Formula, Symmetry, System, Theory, Remark, Computed band gap [eV], measured
(11-20) GaAlN2 surface, "P3m1, No. 156", 9.5 Å film, HSE06@PBE, -, 3.47, -
NiPd, -, "(110)-oriented film, about 8 Å thick ({100} on the underlying cubic axes), with Au for the outermost Ni", PBEsol, -, 0.00, -
aluminum hydride (AlH3), "Fd-3m, No. 227", -, PBE+D3, -, 3.23, "AlH3 (R-3c): optical gap 3.72 eV (powder, UV-vis diffuse reflectance absorption edge)"
(110) FeNi2 surface, "I4/mmm, No. 139", 7.1 Å film, PBE, -, 0.00, -
SrCaAsBr, P4/mmm, -, r2SCAN, doubtful: so small a gap may close between the k-points, 0.05, -
(11-20) Ge6SiC surface, "P3m1, No. 156", 3.8 Å film, LDA, -, 0.47, -
Cs2SnGeCl6, "P4/mmm, No. 123", -, HSE06, -, 0.73, -
HfSn2S5Se, "Cm, No. 8", "nanosheet, 2 layers", LDA, -, 0.64, -
Hf2CrCN2, "I4mm, No. 107", -, PBE, -, 0.00, -
Au2Hg6SO3, "Pmm2, No. 25", -, LDA, -, 0.00, -
(10-10) InGaO3 II surface, -, 11.5 Å film, HSE06, -, 2.53, "bulk InGaO3 (β-Ga2O3 type, C2/m): band gap 3.3 eV (approximate)"
titanium digermanide (TiGe2), -, "(001)-oriented film, about 11 Å thick", LDA, -, 0.00, -
zinc telluride (ZnTe), "F-43m, No. 216", "(110) face, 19.3 Å film", HSE06@PBE, -, 2.45, bulk ZnTe (F-43m): band gap 2.26 eV (298 K)
MgCdSe2, I-42d, -, revTPSS, -, 1.83, -
LaYTaNbO8, "C2, No. 5", -, HSE06@PBE, -, 5.69, -
WMoSeTe3, "P3m1, No. 156", -, GW (G0W0@PBE), doubtful, 1.00, -